{"formula": "ZnCdIn4Se8", "sg": "C2", "xc": "HSE06@PBE", "computed energy gap [eV]": 1.75}
{"formula": "alpha-cristobalite gallium phosphate", "xc": "PBE", "computed energy gap [eV]": 4.61, "observed": "GaPO4 (P3121): band gap = 7.1 eV"}
{"formula": "TaNbC2", "sg": "R-3m", "xc": "MS2", "computed energy gap [eV]": 0.00}
{"formula": "Mg3GeO4", "sg": "Cm", "case": "at p = 9 GPa", "xc": "HSE06@PBE", "computed energy gap [eV]": 3.29}
{"formula": "Cu2NiTe3", "sg": "P-6m2", "xc": "HSEsol", "computed energy gap [eV]": 0.00}
{"formula": "AlBN2", "sg": "P-6m2", "xc": "TPSS", "computed energy gap [eV]": 2.34}
{"formula": "Ge5Sn7", "sg": "Pmm2", "xc": "PBEsol", "computed energy gap [eV]": 0.00}
{"formula": "Sn3Bi2", "sg": "P-3m1", "case": "in the unit cell of Pb3Bi2", "xc": "r2SCAN", "computed energy gap [eV]": 0.00}
{"formula": "AgAl", "sg": "P-6m2", "xc": "LDA", "computed energy gap [eV]": 0.00}
{"formula": "HfMo2N3", "sg": "P-6m2", "xc": "WC", "computed energy gap [eV]": 0.00}
{"formula": "HgBiO2", "sg": "P4mm", "case": "at p = 2 GPa", "xc": "PBE", "computed energy gap [eV]": 0.00}
{"formula": "Zn3InGaO6", "sg": "R3m", "xc": "PBEsol", "computed energy gap [eV]": 0.98, "observed": "Zn3InGaO6 (amorphous): optical gap = 2.95 eV (298 K, nominal target composition, film Zn content differs, Tauc plot)"}
{"formula": "CuAu-ordered Ga2PAs", "sg": "P-4m2", "case": "-0.5% biaxial strain parallel to (001)", "xc": "RPBE", "computed energy gap [eV]": 0.96, "observed": "unstrained Ga2PAs (alloy, F-43m): band gap = 2.0 eV (300 K)"}
{"formula": "Hf3Au4", "sg": "R-3", "xc": "optB86b-vdW", "computed energy gap [eV]": 0.00}
{"formula": "Ga2TeSe", "sg": "P-3m1", "case": "-1.2% uniaxial strain parallel to [0001]", "xc": "HSE06", "computed energy gap [eV]": 1.03, "observed": "GaTe0.5Se0.5 (alloy, monoclinic, C2/m): band gap = 1.8 eV (nanostructure, photoluminescence)"}
{"formula": "HfPtSiP", "sg": "P4/nmm", "xc": "optB88-vdW", "computed energy gap [eV]": 0.00}
{"formula": "Ag2InSn", "sg": "P3m1", "xc": "LDA", "computed energy gap [eV]": 0.00}
{"formula": "PtAgCu2", "sg": "P2/m", "case": "+2% biaxial strain in the (001) plane, other dimensions held", "xc": "PBE", "computed energy gap [eV]": 0.00}
{"formula": "HfZrNbSe6", "sg": "P3m1", "case": "in the unit cell of HfZrNbS6", "xc": "PBE+D3(BJ)", "computed energy gap [eV]": 0.00}
{"formula": "Li2AuSn", "sg": "F-43m", "case": "-1.2% biaxial strain in the (111) plane", "xc": "PBEsol", "computed energy gap [eV]": 0.00}
{"formula": "CoVSe4", "sg": "Cmmm", "case": "at p = 5 GPa", "xc": "AM05", "computed energy gap [eV]": 0.00}
{"formula": "sodium tellurite (Na2TeO3)", "sg": "Pma2", "case": "+0.75% uniaxial strain parallel to [100]", "xc": "HSE06@PBE", "computed energy gap [eV]": 3.63}
{"formula": "24R-silicon carbide", "xc": "HSE06", "computed energy gap [eV]": 2.66, "observed": "band gap = 2.73 eV (24R, indirect, exciton energy gap, free-exciton binding energy not added, low temperature, optical absorption and luminescence)"}
{"formula": "InGaAlP3", "sg": "Imm2", "case": "-2% biaxial strain parallel to (001)", "xc": "PBE0@PBE", "computed energy gap [eV]": 2.73}